Simulation summary

Crystal  Symmetry  Case  Method  Remark  Computed direct gap Eg,dir [eV]  lab value
BiSbSeTe2  C2/m  -  r2SCAN+rVV10  doubtful: the gap is so narrow that the bands may be crossed or inverted  0.092  -
1T-HfSe2  P-3m1  sheet, 4 layers  PBE  -  1.488  bulk HfSe2 (1T, P-3m1): smallest direct gap = 2.02 eV (reflectivity)
Al₂AsGaP₂  P3m1, No. 156  -  HSE06@PBE  -  2.393  -
Hg₂Te₃Zn  -  (010)-oriented film, parent-cubic {110} orientation, thickness of about 13 Å, with replacement of the outermost tellurium by sulfur  HSE06@PBE  -  0.918  -
CaCdGeP₂  P6₃mc, No. 186  -  r2SCAN  -  0.219  -
Ag₃BiIn₂O₆  C2/m, No. 12  -  PBEsol0  -  3.887  -
ε-indium monoselenide  -  two-dimensional (2D) nanosheet, 1L nanosheet  HSE06@PBE  -  2.438  InSe (P-6m2): optical gap = 1.9 eV (film, 2 layers, 300 K, photoluminescence)
O₄SiSn  Cmmm, No. 65  (010) facet, film thickness 16.1 Å  r2SCAN  -  2.245  -
alpha-quartz germanium dioxide  P3₁21, No. 152  (0001) facet, film thickness 9.6 Å  PBE0@PBE  -  6.103  bulk GeO2 (hexagonal, quartz type, P3121): band gap = 6.6 eV
ZB gallium arsenide  -  -  HSE06  -  1.288  band gap = 1.43 eV (zincblende)
AlGa₂P₃  P3m1, No. 156  (112̄0) facet, film thickness 3.9 Å  LDA  -  2.050  -
CdSSeZn  Pmc2₁, No. 26  (010) facet, film thickness 7.0 Å  PBEsol  -  1.758  Cd0.5Zn0.5S0.5Se0.5 (wurtzite, P63mc): band gap = 2.45 eV (film, 300 K, optical transmission)
CaF₂ (calcium fluoride)  -  (111)-oriented film, approx. thickness 13 Å, Br instead of the outermost F  HSE06@PBE  -  5.410  -
In₂SSe  Pmn2₁, No. 31  (100) facet, film thickness 4.1 Å  HSE06@PBE  -  1.839  -
HfZrO₄ (HZO)  Pmmn, No. 59  (100) facet, film thickness 5.4 Å  PBE  -  2.536  -
CdSe₂Zn  P3m1, No. 156  -  r2SCAN  -  1.236  CdSe2Zn (alloy, F-43m): band gap = 2.1 eV (experimental value quoted from Adachi's 2009 compilation)
pyrite-type AlHO₂  -  -  PBE  -  5.490  -
CdS₃Zn₂  Cmc2₁, No. 36  (100) facet, film thickness 11.9 Å  r2SCAN  -  2.720  -
wurtzite zinc telluride  -  -  LDA  -  1.069  ZnTe (P63mc): band gap = 2.3 eV (nanostructure, micro-photoluminescence of single nanowires at room temperature)
SSeW  R3m, No. 160  two-dimensional (2D) nanosheet, 1L nanosheet  LAK  -  2.015  SSeW (alloy, P63/mmc): optical gap = 1.77 eV (1 layer, micro-photoluminescence peak)
rock-salt rubidium chloride  Fm3̄m, No. 225  (001) facet, film thickness 13.1 Å  PBE0@PBE  -  6.811  bulk RbCl (rocksalt, Fm-3m): band gap = 8.2 eV (80 K, direct, Γ15(3/2)-Γ1 interband threshold, optical absorption)
GeSi₃Sn₂  Imm2, No. 44  -  HSE06  -  0.749  -
wurtzite InN  P63mc  -  HSE06  -  0.745  band gap = 0.69 eV (wurtzite, 298 K)
HfPtSSe₃  Cm, No. 8  two-dimensional (2D) nanosheet, 4L  HSEsol  -  1.592  -
AsS₂Sb₂  C2/m, No. 12  (110) facet, film thickness 7.3 Å  r2SCAN  -  1.460  -
BiSb₃Se₃Te₃  Pm, No. 6  two-dimensional (2D) nanosheet, 1L nanosheet  PBE+D3  -  1.060  -
AlSb₂Sc  R3m, No. 160  (112̄0) facet, film thickness 8.9 Å  HSE06  doubtful: the cells may differ in a second way, such as a distortion that only some of them made, so their differences needn't come from the stated change  0.854  -
rucklidgeite (PbBi2Te4)  R-3m  sheet, 2 layers  LDA  -  0.546  -
Ge₄Si  C2/m, No. 12  (100) facet, 17.1 Å film with H-terminated surfaces  HSE06@PBE  -  1.485  Si0.2Ge0.8 (hexagonal (lonsdaleite, 2H) random alloy, P63/mmc): band gap = 0.57 eV (nanostructure, 4 K, photoluminescence)
In5P3Sb2  Imm2  (100) surface, 4.3 Å film  PBEsol+D3(BJ)  -  1.605  -
AsLiSe₂  C2/m, No. 12  (110) facet, film thickness 10.8 Å  HSE06@PBE  doubtful: the cells may differ in a second way, such as a distortion that only some of them made, so their differences needn't come from the stated change  0.662  bulk AsLiSe2 (Cc): band gap = 1.11 eV (powder)
M'-type yttrium tantalate  -  (010) facet, film thickness 5.4 Å  HSE06@PBE  -  6.632  bulk YTaO4 (C2/c): optical gap = 5.0 eV (single crystal, absorption edge from Tauc plots of polarized transmittance)